{"formula": "ZrPdSi2", "sg": "No. 26", "xc": "DFT-PBEsol", "E_form [eV atom⁻¹]": -0.6}
{"formula": "Sn2Ge2SeTe3", "sg": "No. 8", "case": "uniaxial strain ∥ [001]: +1.6%, transverse dimensions constant", "xc": "PET-OMat-S (machine-learned potential)", "E(ε) − E(0) [meV atom⁻¹]": 1.002, "uniaxial stress σ (positive in tension) [GPa]": 0.676}
{"formula": "CaPd2As2", "sg": "No. 139", "case": "+2% (001) biaxial strain", "xc": "SevenNet-l3i5 (machine-learned potential)", "E(ε) − E(0) [meV atom⁻¹]": 3.098, "mean in-plane stress σ∥ (positive = tensile) [GPa]": 1.245}
{"formula": "InGa3P2Sb2", "sg": "R3m", "xc": "DFT-PBE", "mass density [g/cm³]": 4.877, "average nearest-neighbor distance [angstrom]": 2.538, "cell parameter a [angstrom]": 4.231, "c lattice constant [angstrom]": 41.47, "mean distance d_avg of the 4 nearest atoms from the P site [angstrom]": 2.543}
{"formula": "Au3In2", "sg": "P-3m1", "xc": "DFT-PBE", "cell volume per atom [Å³ per atom]": 22}
{"formula": "NiSi2", "sg": "Fm-3m", "case": "+2% biaxial strain in the (001) plane, other dimensions held", "xc": "BLYP", "DOS near EF (about ±0.2 eV) [states/eV per atom]": 0.336, "average Fermi velocity [10⁵ m/s]": 7.315, "E(ε) − E(0) [meV atom⁻¹]": 7.549, "mean in-plane stress σ∥ (positive = tensile) [GPa]": 4.282}
{"formula": "NaNbS2", "sg": "P63/mmc", "xc": "revPBE", "remark": "without LO-TO splitting", "top zone-centre optical mode [cm⁻¹]": 399}
{"formula": "SnSi2Ge3", "sg": "No. 44", "xc": "DFT-r2SCAN", "E_form [eV atom⁻¹]": 0.0}
{"formula": "HfO2", "sg": "No. 12", "xc": "BLYP", "remark": "doubtful: it includes the strain energy of another functional's geometry", "E_form [eV atom⁻¹]": -3.8, "measured": "HfO2 (phase not stated): formation enthalpy = -271.5 kcal/mol (298 K)"}
{"formula": "Sc2InN3", "sg": "No. 164", "case": "in the unit cell of Sc2GaN3", "xc": "DFT-PBEsol", "harmonic average of the effective mass of holes over crystal directions [m0]": 0.381}
{"formula": "Ba2PbSnO6", "sg": "P4/mmm", "xc": "DFT-PBEsol", "cell volume per atom [Å³ per atom]": 15}
{"formula": "Ni", "xc": "DFT-r2SCAN", "magnetic moment per atom [μ_B/atom]": 0.7, "measured": "saturation moment per atom = 0.61 μB (fcc, 0 K)"}
{"formula": "L10 CuNi", "xc": "PET-MAD-S 1.6 (machine-learned potential)", "lowest zone-centre optic mode frequency (negative when imaginary) [cm⁻¹]": 210.6}
{"formula": "Mg3Cd5Se2Te6", "sg": "No. 160", "xc": "PET-OMat-S (machine-learned potential)", "shear modulus (VRH average) [GPa]": 13.05, "Young's modulus E in the Hill approximation [GPa]": 34.95, "Poisson's ratio (Voigt–Reuss–Hill average)": 0.339, "vL (polycrystal) [km/s]": 3.351, "shear sound speed (polycrystalline) [km/s]": 1.653, "Debye temperature (elastic) [K]": 170.8}
{"formula": "Si5Ge2Sn3", "sg": "R3m", "case": "at 6 GPa", "xc": "DFT-PBEsol", "relative volume change [%]": -7.402}
{"formula": "M'-YTaO4", "sg": "P2/c", "xc": "PBE0", "calculated Eg [eV]": 6.4, "measured": "optical gap = 5.1 eV (at an unstated temperature, from absorption and luminescence, on a powder)"}
{"formula": "LaYAl2O6", "sg": "R32", "case": "+3.6% shear strain between [1-100] and [0001]", "xc": "HSE06@PBE", "calculated smallest valence-to-conduction band gap at the same k-point [eV]": 5.905}
{"formula": "EuGaO3", "sg": "No. 12", "xc": "DFT-PBEsol", "DOS near EF (about ±0.2 eV) [states/eV per atom]": 0.881, "near-EF spin polarization [%]": 100, "maximum atom-resolved spin moment [μ_B]": 5.962}
{"formula": "rutile NiF2", "sg": "No. 136", "xc": "DFT-r2SCAN", "maximum atom-resolved spin moment [μ_B]": 1.704, "measured": "ordered moment = 1.96 μB (rutile with small orthorhombic distortion below TN, single crystal, for Ni, 10 K, high-energy nonresonant magnetic x-ray diffraction)"}
{"formula": "SnS2", "case": "sheet", "xc": "PBEsol+D3(BJ)", "harmonic average of the effective mass of holes over crystal directions [m0]": 0.431}
{"formula": "ZnSnO2", "sg": "P4mm", "xc": "DFT (LDA)", "remark": "doubtful", "electron effective mass m* [m0]": 0.33}
{"formula": "In2O3", "sg": "P3121", "xc": "DFT-PBEsol", "remark": "doubtful: the gap is so narrow that the bands may be inverted", "harmonic average of the effective mass of holes over crystal directions [m0]": 1.968}
{"formula": "SrBi2Ta2O9", "sg": "No. 139", "case": "-3% (001) biaxial strain", "xc": "PET-OMAD-S (machine-learned potential)", "E(ε) − E(0) [meV atom⁻¹]": 27.63, "mean in-plane stress σ∥ (positive = tensile) [GPa]": -11.31}
{"formula": "Re2S3Se", "sg": "P3m1", "xc": "rev-vdW-DF2", "DOS near EF (about ±0.2 eV) [states/eV per atom]": 0.814, "near-EF spin polarization [%]": 9.15, "maximum atom-resolved spin moment [μ_B]": 0.190}